Simulation summary

TcCl3 (C2/m) | r2SCAN+rVV10 | ρ 3.98 g/cm^3 | decomposition energy (negative if stable) 18 meV/atom | cohesive energy 3.61 eV per atom
Fe4Mo3O13 (P1, No. 1) | r2SCAN+U | cell volume per atom 25 A^3/atom
KTaV2O8 (P-3m1) | r2SCAN | net magnetic moment μ 0.0 μB per atom
Sn2TeS6 (P-31m, No. 162) | r2SCAN+rVV10 | net magnetic moment μ 0.0 μB per atom
HoCoBS (P4/nmm, No. 129) | PBE | ρ 7.61 g/cm^3 | decomposition energy (negative if stable) 123 meV/atom | DOS(E_F) 0.30 per eV per atom
Sr3Pb2O7 (Cmc21, No. 36) | r2SCAN | electronic dielectric permittivity ε_el (r2SCAN meta-GGA) 4.84
CaS2O6 (R-3m, No. 166) | HSE06 | net magnetic moment μ 0.0 μB per atom
MnFe2N (C2221, No. 20) | r2SCAN | maximum magnetic moment on an individual atom 2.99 μ_B | spontaneous magnetization 0.00 T | magnitude of the spin polarization at the Fermi level 0.0 % | ferromagnetic stabilization energy relative to the lowest competing magnetic order -8 meV per magnetic atom
NaSbS2 (Fd-3m) | HSE06 | computed VBM–CBM gap 1.9 eV; vs measured: NaSbS2 (C2/c): optical gap 1.73 eV (at room temperature, by diffuse reflectance, on a powder)
KTaTe3 (P63/mmc, No. 194) | r2SCAN | cell volume per atom 35 A^3/atom; vs measured: KTaTe3 (P21/c): volume 33.06 Å³/atom (293 K, diffraction)
CsNpO4 (P4/nmm, No. 129) | r2SCAN | ΔH_f -2.5 eV per atom
Mg4NiSiH4 (C2/m, No. 12) | HSE06 | computed min. direct gap 1.35 eV
BaCr2O4 (Fd-3m, No. 227) | PBE | ΔH_f -2.0 eV per atom
YCrTeO6 (P-31c, No. 163) | r2SCAN+U | computed VBM–CBM gap 3.2 eV
HgTa2O6 (P42/mnm, No. 136) | r2SCAN | ρ 9.54 g/cm^3 | decomposition energy (negative if stable) 53 meV/atom | cohesive energy 6.18 eV per atom
FeVF8 (C2/m, No. 12) | r2SCAN+rVV10 | maximum magnetic moment on an individual atom 3.98 μ_B | spontaneous magnetization 0.00 T | ferromagnetic stabilization energy relative to the lowest competing magnetic order -129 meV per magnetic atom
Ba2Zn3As2O2 (I4/mmm, No. 139) | r2SCAN+rVV10 | ΔH_f -1.5 eV per atom
double perovskite La2MnCrO6 | PBE | cell volume per atom 12 A^3/atom
Co3Fe2TiO8 (R-3m, No. 166) | r2SCAN | computed min. direct gap 1.29 eV
IrTeBr (C2/m, No. 12) | r2SCAN+rVV10 | ΔH_f -0.3 eV per atom
Sm2V2O3S2 (I4/mmm, No. 139) | r2SCAN (remark: 4f moments left out) | maximum magnetic moment on an individual atom 1.85 μ_B | spontaneous magnetization 0.00 T | ferromagnetic stabilization energy relative to the lowest competing magnetic order -411.8 meV per magnetic atom
HfZr2Ir3Sb3 (P3m1, No. 156) | r2SCAN | ΔH_f -1.1 eV per atom
Li8SiAs (R-3m) | PBE | ρ 1.74 g/cm^3 | decomposition energy (negative if stable) 53 meV/atom | cohesive energy 2.39 eV per atom | DOS(E_F) 0.26 per eV per atom
Ni2ZnAl2 (P-3m1, No. 164), (10-10) surface, spin polarization neglected | r2SCAN | surface energy 1.7 J m⁻²